SrY3In2 (Pmc2_1)
functional: r²SCAN
volume: 30.1 Å3/atom

CrMo2S4 (C2/c)
functional: r²SCAN
PDOS(EF) of chromium 3d orbitals per eV per atom of Cr: 0.52
PDOS(EF) of molybdenum 4d orbitals per eV per atom of Mo: 0.21
PDOS(EF) of sulfur 3p orbitals per eV per atom of S: 0.066

YNiRu2C (P4/mmm)
functional: r²SCAN
400–700 nm absorption cross section per volume of a sphere in water in the small-particle limit: 11 μm²/μm³
700–1350 nm absorption cross section per volume of a sphere in water in the small-particle limit: 4.2 μm²/μm³

Li5Ca7Sn11 (Cmcm)
functional: r²SCAN
volume: 27.4 Å3/atom
experiment: volume 27.36 Å³/atom (293 K, diffraction)

Li3Sr2HgSb4 (P-4m2)
functional: r2SCAN+rVV10
volume: 25.2 Å3/atom

YAg4Ga2 (Cmmm)
functional: r²SCAN
shear modulus G: 22.3 GPa
elastic modulus: 61.8 GPa
Poisson's ratio: 0.39
mass per unit volume: 8.27 g/cm3
hydrostatic bulk modulus: 91.8 GPa
elastic anisotropy (universal index): 3.4

Au6InSn (I4/mmm)
functional: r²SCAN
(ρλ)_max (worst transport axis): 11.7 ×10⁻¹⁶ Ω m²

Ag3Au4Al (P4/mmm)
functional: r²SCAN
shear modulus G: 26.8 GPa
elastic modulus: 75.2 GPa
Poisson's ratio: 0.40
mass per unit volume: 13.9 g/cm3
hydrostatic bulk modulus: 128 GPa
elastic anisotropy (universal index): 1.6

K2LiMnP2 (Ibam)
functional: r²SCAN
heat of formation: -0.64 eV/atom

Ba6PS2I3 (C2/m)
functional: HSE
computed band gap Eg: 0.00 eV

Cs2PtTeSe (Imm2)
functional: r2SCAN+rVV10
Pt–Se nearest-neighbor distance: 2.53 Å
Pt–Te nearest-neighbor distance: 2.63 Å
Cs–Se nearest-neighbor distance: 3.65 Å

BaBS3 (P1)
functional: r2SCAN+rVV10
K0: 20 GPa

C12H8Cl2N2Pb (C2/c)
functional: r2SCAN+rVV10
principal component of the electric field gradient at the nitrogen site: -6.90 ×10²¹ V/m²
N-site field-gradient asymmetry parameter: 0.09
N quadrupolar coupling constant CQ (absolute value): 3.41 MHz
highest N NQR frequency: 2.63 MHz
principal component of the electric field gradient at the lead site: -13.8 ×10²¹ V/m²
Pb-site field-gradient asymmetry parameter: 0.31

HfCu (P4/nmm)
functional: r²SCAN
volume: 16.7 Å3/atom

LiAgCl2 (P-4m2)
functional: r²SCAN
energy above the convex hull: 29 meV atom⁻¹
cohesive energy (E_coh): 3.09 eV/atom
mass per unit volume: 3.30 g/cm3

alpha-Ag3VO4
functional: r²SCAN
B/G: 5.35
longitudinal wave speed cL: 3.75 km s⁻¹
transverse acoustic velocity: 1.45 km s⁻¹
vm: 1.65 km s⁻¹
ΘD: 201 K
minimum lattice thermal conductivity: 0.62 W/m-K

Ba2Sc2O5 (Ima2)
functional: r2SCAN shifted to the HSE06 gap
na(589 nm): 2.00
index of refraction along b at a wavelength of 589 nm: 1.98
index of refraction for c-polarized light (589 nm): 1.97

CuAu6Sn (C2/m)
functional: r²SCAN
heat of formation: 0.01 eV/atom

Sc5Rh2Ga5 (Immm)
functional: r²SCAN
K0: 106 GPa

CdIn2Te4 (I-42m)
functional: r2SCAN+rVV10 shifted to the HSE06 gap
computed optical absorption onset relative to Eg: 0.09 eV
direct absorption onset at α = 10 μm⁻¹: 2.41 eV
direct absorption coefficient at 589 nm: 5.3 per μm
η_max of an ideal 0.5 μm thick solar cell (direct transitions only): 29.8 %

TaFe4Sn (F-43m)
functional: r²SCAN
shear modulus G: 87.1 GPa
elastic modulus: 224 GPa
Poisson's ratio: 0.28
mass per unit volume: 10.4 g/cm3
hydrostatic bulk modulus: 172 GPa
elastic anisotropy (universal index): 0.18

CoRhSi (P4/nmm)
functional: r²SCAN
heat of formation: -0.52 eV/atom

KPt5Ge2 (Immm)
functional: r²SCAN
400–700 nm absorption cross section per volume of a sphere in water in the small-particle limit: 16 μm²/μm³
700–1350 nm absorption cross section per volume of a sphere in water in the small-particle limit: 5.1 μm²/μm³

Y3RhIr2InSn2 (Amm2)
functional: r²SCAN
(ρλ)_max (worst transport axis): 21.5 ×10⁻¹⁶ Ω m²